Task: estimate the PBEsol result for rhombohedral CaGa2 (R-3m) (on the lattice of CaSi2).
Answer: DOS within ~0.2 eV of EF 0.764 states/eV per atom, mean Fermi velocity ⟨vF⟩ 5.353 10⁵ m/s, polarization-averaged intraband plasma energy 5.901 eV, Drude ħω_p (ab-plane component) 6.658 eV, ħω_p,c 3.977 eV and orientation-averaged ρλ product 10.02 10⁻¹⁶ Ω m²

Task: estimate the PBE+D3(BJ) result for α-SnO (P4/nmm).
Answer: volume 17.5 Å^3/atom
As measured, it has a volume of 17.48 Å³/atom (diffraction).